We ran DFT-PBEsol on Zr_{Hf} in HfTi4N5 (I4/mmm, No. 139) (1 in 5) and found that its mean density of states in a window of roughly ±0.4 eV centred on EF is 0.408 states/eV per atom.

We ran DFT-r2SCAN on La3Pt2Ge4 (C2/m) and found that its mean density of states in a window of roughly ±0.4 eV centred on EF is 0.466 states/eV per atom.

We ran DFT-PBEsol on MnCu3Te4 (P-43m, No. 215) and found that its mean density of states in a window of roughly ±0.4 eV centred on EF is 0.562 states/eV per atom, its near-EF spin polarization is 27.40 %, its largest single-site spin moment (m_max) is 2.880 Bohr magnetons, its magnetocrystalline anisotropy energy (MAE, easy axis positive) is 0.000 meV per atom, its magnetocrystalline anisotropy energy density (positive for an easy axis) is 0.000 MJ/m³ and its orbital magnetic moment μL of the most magnetic species is 0.088 Bohr magnetons.

We ran DFT-HSE06 on Cd substituting for Cu (next to 2 Al, 6 Cu and 4 Pt) in Pt4Cu5Al (P-1) (1 in 15) and found that its mean density of states in a window of roughly ±0.4 eV centred on EF is 0.221 states/eV per atom.

We ran DFT-r2SCAN on MnRhAs (P63mc, No. 186) and found that its mean density of states in a window of roughly ±0.4 eV centred on EF is 0.403 states/eV per atom, its near-EF spin polarization is 13.48 % and its largest single-site spin moment (m_max) is 3.944 Bohr magnetons. In the lab, MnRhAs (P-62m) shows an ordered moment of 3.55 μB (for Mn, roughly, at 6 K, by neutron diffraction).

When Hf2ScNb5C8 (Cmmm, No. 65) (far pair) is calculated with r²SCAN+SOC, the mean density of states in a window of roughly ±0.4 eV centred on EF is 0.281 states/eV per atom.

When S_{Te} (site 2 of 2) in Pt3Se4Te2 (R3, No. 146) (1 in 8) is calculated with r²SCAN+D3(BJ), the mean density of states in a window of roughly ±0.4 eV centred on EF is 0.276 states/eV per atom.

We ran HLE17 on neutral V_{Si} in YSc2RhAl3Si2 (Amm2, No. 38) (36-atom cell) and found that its mean density of states in a window of roughly ±0.4 eV centred on EF is 0.434 states/eV per atom.

When neutral V_{Sn} (site 2 of 4) in Sn4GeSi9 (Cm, No. 8) (42-atom cell) is calculated with WC, the mean density of states in a window of roughly ±0.4 eV centred on EF is 0.178 states/eV per atom.

We ran DFT-PBEsol on Ti2Ir6B (P4/mmm, No. 123) and found that its mean density of states in a window of roughly ±0.4 eV centred on EF is 0.372 states/eV per atom.

When a neutral B interstitial in CsCl-type CaPd (Pm-3m) (32-atom cell) is calculated with HSE03, the mean density of states in a window of roughly ±0.4 eV centred on EF is 0.357 states/eV per atom.

We ran DFT-PBEsol on Au_{Co} (site 1 of 6) in Co11Cu3 (P-6m2, No. 187) (3.03% Au) and found that its mean density of states in a window of roughly ±0.4 eV centred on EF is 0.925 states/eV per atom, its near-EF spin polarization is -51.78 %, its net μ_spin per cell is 50.22 Bohr magnetons and its largest single-site spin moment (m_max) is 1.666 Bohr magnetons.